Computed values

ZrGe (P6$_{3}$/mmc), (10-10)-oriented surface, 13.2-Å-thick slab; DFT-PBE; avg. NN distance r$_{NN}$ 2.744 Å; geometric slab thickness excluding atomic radii 11.78 Å; shortest interatomic distance 2.719 Å
ordered In$_{0.5}$Al$_{0.5}$P$_{0.5}$As$_{0.5}$ (R3m); PET-OMat-S+D3(BJ) (machine-learned potential); ΔE$_{f}$ -0.29 eV atom⁻¹
tetragonal FeTe (P4/nmm); PBE+D2; density of states within about 0.2 eV of the Fermi energy 0.703 states/eV per atom; average band velocity magnitude at E$_{F}$ 3.044 10⁵ m/s; spin polarization P close to the Fermi level 22.87 %; largest on-site spin moment 2.186 Bohr magnetons; vs measured: ordered moment 2 μB (for Fe)
In2Ga2PSbAs2 (C2); PET-MAD-S 1.6+D3(BJ) (machine-learned potential); shear modulus (VRH average) 32.54 GPa; Hill Young's modulus E$_{H}$ 82.55 GPa; highest phonon frequency at q = 0 for the cell used in the calculation 337.9 cm^-1; enthalpy of mixing ΔH$_{mix}$ from the C2 end members In$_{2}$Ga$_{2}$PAs$_{3}$ and In$_{2}$Ga$_{2}$PSb$_{3}$ 8.048 meV atom⁻¹; polycrystalline Poisson's ratio ν (Hill average) 0.268; estimated Vickers hardness (empirical correlation) 4.914 GPa
TiSiO$_{4}$ (C2), Hf atom occupying a Ti lattice site (Hf$_\text{Ti}$), 1/6 substitution; DFT-HSE06; calculated largest energy gap near the Fermi level 5.733 eV; calculated energy of the lowest unoccupied state relative to the highest occupied state 5.733 eV
TaScSrBaO$_{6}$ (F-43m); DFT-r2SCAN; average volume per atom 13.7 Å³ per atom
AlTi$_{2}$N MAX phase, W atom occupying a Ti lattice site (W$_\text{Ti}$), 1/16 substitution; DFT-PBE; density of states within about 0.4 eV of the Fermi energy 0.428 states/eV per atom
β-GaSe (P6$_{3}$/mmc), neutral Cu at an interstitial site (Cu$_\text{i}$), 32-site supercell; PBE+D3(BJ) (remark: doubtful: the moment doesn't fit the electron count, so bands are partly filled on this k-mesh); net magnetic moment of the simulation cell (spin only) 0.509 Bohr magnetons; largest on-site spin moment 0.019 Bohr magnetons
PdBi (P6$_{3}$/mmc), (11-20)-oriented surface, 6.5-Å-thick slab; WC; density of states within about 0.2 eV of the Fermi energy 0.829 states/eV per atom
L12 PtFe$_{3}$, (111)-oriented surface, 8.5-Å-thick slab; DFT-r2SCAN (remark: doubtful: it includes the strain energy of another functional's geometry); surface energy per unit area 2.03 J/m^2
SrCu2Ga (R-3m); DFT-PBE; density of states within about 0.2 eV of the Fermi energy 0.489 states/eV per atom; average band velocity magnitude at E$_{F}$ 6.142 10⁵ m/s
hcp Al, (10-10)-oriented surface, 9.8-Å-thick slab; DFT-PBE (remark: doubtful: it includes the strain energy of another functional's geometry); surface energy per unit area 0.88 J/m^2; vs measured: Al (Fm-3m): mean surface energy 0.98 J/m² (solid-vapor surface)
GaIn$_{2}$Sc$_{3}$N$_{6}$ (C2/m), (010)-oriented surface, 9.6-Å-thick slab; DFT-HSE06; conduction band minimum below the vacuum level 2.93 eV
6H-ZnS (P6$_{3}$mc), (10-10)-oriented surface, 10.9-Å-thick slab; HSE06@PBE; calculated minimum direct band gap 2.143 eV; vs measured: bulk ZnS (6H, P63mc): band gap 3.84 eV
3C-SiC (F-43m), (110) surface, 15.4 Å film, hydrogen-capped; PBE0@PBE; E$_{vac}$ − E$_{VBM}$ 6.04 eV
B33 NiZr, (001)-oriented surface, 10.1-Å-thick slab; DFT-PBEsol; density of states within about 0.2 eV of the Fermi energy 0.841 states/eV per atom
Mo$_{2}$WSi$_{6}$ (Immm), (001)-oriented surface, 4.8-Å-thick slab; DFT-PBEsol; surface energy per unit area 2.87 J/m^2
Na$_{3}$AsSe$_{3}$ (P2$_{1}$3); DFT-PBE (remark: doubtful: it includes the strain energy of another functional's geometry); ΔE$_{f}$ -0.79 eV atom⁻¹
B1 ZrN, (001)-oriented surface, 9.1-Å-thick slab; BLYP; density of states within about 0.2 eV of the Fermi energy 0.517 states/eV per atom
rock-salt SnSb (Fm-3m), (001)-oriented surface, 6.2-Å-thick slab; PET-OMat-S (machine-learned potential); surface energy per unit area 0.14 J/m^2
cubic ScN, (110)-oriented surface, 9.6-Å-thick slab; DFT (LDA); calculated band gap 0.37 eV; vs measured: bulk ScN (Fm-3m): band gap 0.9 eV
InP, film, in (110) orientation,, roughly 13 angstroms thick; DFT-PBE; E$_{vac}$ − E$_{VBM}$ 5.18 eV
Ta (Im-3m); rev-vdW-DF2; average volume per atom 18.0 Å³ per atom; vs measured: volume 18.06 Å³/atom (diffraction)
Al$_{2}$CuCo (Pmn2$_{1}$), (100)-oriented surface, 4.1-Å-thick slab; DFT-PBEsol; avg. NN distance r$_{NN}$ 2.391 Å; geometric slab thickness excluding atomic radii 2.520 Å; shortest interatomic distance 2.372 Å